MnInCd (Pmmm, No. 47), cell parameters taken from MnInAl
functional: PBEsol
calculated Eg: 0.0 eV

NaLa2RuO6 (C2/m, No. 12)
functional: r2SCAN
remark: not the ground state
E_f: -2.6 eV atom⁻¹

TaNbWMo (P4mm, No. 99)
functional: HSE06
electronic DOS in a window of about ±0.2 eV centered on the Fermi energy: 0.592 states/eV per atom
avg. Fermi velocity vF: 7.372 10⁵ m/s
Hill-averaged shear modulus GH: 65.30 GPa
VRH-averaged elastic modulus E: 180.2 GPa
single-crystal elastic constant C11: 395.4 GPa
single-crystal elastic constant C12: 178.3 GPa
expt.: TaNbWMo (Im-3m): Young's modulus 220 GPa

MgHfSiO5 (Cc)
functional: PBEsol
volume per atom: 12 A^3/atom

YCd2SbO6 (R3, No. 146), cell parameters taken from YCd2AsO6
functional: r2SCAN
static dielectric constant κ: 14

Ba4Sn2SeS7 (P1, No. 1)
functional: vdW-DF3-opt1
calculated Eg: 1.8 eV

CsRbH4N2 (Pm, No. 6)
functional: r2SCAN+rVV10
volume per atom: 16 A^3/atom

NiPtAg2O4 (P2/m), -1.5% uniaxial strain along [010]
functional: r2SCAN
total energy per atom referenced to zero strain: 2.008 meV per atom
uniaxial stress σ (positive in tension): -3.389 GPa

SrCoO6Br (P312, No. 149)
functional: PBEsol
volume per atom: 12 A^3/atom

Hf3ZrN (Pm-3m, No. 221)
functional: BEEF-vdW
calculated Eg: 0.0 eV

V2SiO5 (I41/amd, No. 141), -4.5% strain along [001], no Poisson relaxation
functional: MACE-MPA-0 (machine-learned potential)
total energy per atom referenced to zero strain: 16.31 meV per atom
uniaxial stress σ (positive in tension): -10.26 GPa

MgAg2ZrSe4 (I-42m, No. 121)
functional: LDA
volume per atom: 26 A^3/atom

Mg4Rh2SnGe (P-6m2, No. 187)
functional: HSE06
calculated Eg: 0.0 eV

MgCdSi2P4 (I-4, No. 82)
functional: PET-MAD-S 1.6 (machine-learned potential)
softest optical mode frequency at q = 0 (negative if unstable): 93.32 cm⁻¹

Fe5As (Cmmm, No. 65)
functional: PBEsol+DMFT
largest persistent d-electron local moment in the paramagnet: 2.040 μB
largest instantaneous d-electron local moment: 2.443 μB

TiV2C (Cmcm)
functional: PBEsol
volume per atom: 11 A^3/atom

LiSn2I5 (C2), +1% uniaxial strain along [100]
functional: PBEsol
softest optical mode frequency at q = 0 (negative if unstable): 26.48 cm⁻¹
direction-averaged optical dielectric constant: 8.223
long-wavelength refractive index n∞ averaged over polarisation directions: 2.868

Zn2GeTe4 (I-42m), +1.5% uniaxial strain along [100]
functional: MACE-MPA-0+D3(BJ) (machine-learned potential)
remark: without LO-TO splitting
maximum zone-center phonon frequency (no LO-TO splitting): 214 cm⁻¹

MgGa2Zn2 (I4/mmm, No. 139)
functional: MACE-MPA-0 (machine-learned potential)
Hill-averaged shear modulus GH: 10.58 GPa
VRH-averaged elastic modulus E: 29.66 GPa
single-crystal elastic constant C11: 57.26 GPa
single-crystal elastic constant C12: 46.98 GPa
single-crystal elastic constant C13: 38.08 GPa
single-crystal elastic constant C33: 97.77 GPa

Mn2OsAl3 (P4/mmm)
functional: r2SCAN
remark: doubtful; without LO-TO splitting
maximum zone-center phonon frequency (no LO-TO splitting): 410 cm⁻¹

ZrGeO4 (Cmmm, No. 65), external pressure of 4 GPa
functional: PBEsol
volume per atom: 11 A^3/atom
expt.: ZrGeO4 (I41/a) at ambient pressure: volume 10.41 Å³/atom (diffraction)

AuGeAs2 (C2/m, No. 12), external pressure of 10 GPa
functional: HISS+SOC
calculated Eg: 0.0 eV

Sn3Sb2Se6 (P-31m)
functional: r2SCAN+rVV10
electronic DOS in a window of about ±0.4 eV centered on the Fermi energy: 0.156 states/eV per atom

Ba2TlIO6 (R3, No. 146), cell parameters taken from Sr2TlIO6
functional: GW (G0W0 from PBE)
calculated Eg: 2.9 eV

CaOF (C2/m)
functional: r2SCAN
volume per atom: 13 A^3/atom

AgCd2AlTe4 (I-42m)
functional: PET-MAD-S 1.6+D3(BJ) (machine-learned potential)
E_f: -0.5 eV atom⁻¹

KTaAs2 (I-42d, No. 122)
functional: evGW@r2SCAN
calculated Eg: 1.2 eV

InGa2TeSe2 (P3m1, No. 156), ε_biax = +3.6% in the (0001) plane
functional: TASK
calculated Eg: 0.4 eV

Sn7Ge6Pb3 (Pm)
functional: HISS
volume per atom: 31 A^3/atom

Ta3Tl (P4/mmm, No. 123), external pressure of 4.5 GPa
functional: PET-OMat-S (machine-learned potential)
volume per atom: 19 A^3/atom

In2Ga2AlP5 (Imm2)
functional: r2SCAN+D3(BJ)-ATM
E_f: -0.5 eV atom⁻¹

CaNi2Si2N (I4/mmm, No. 139)
functional: HSE06
E_f: -0.8 eV atom⁻¹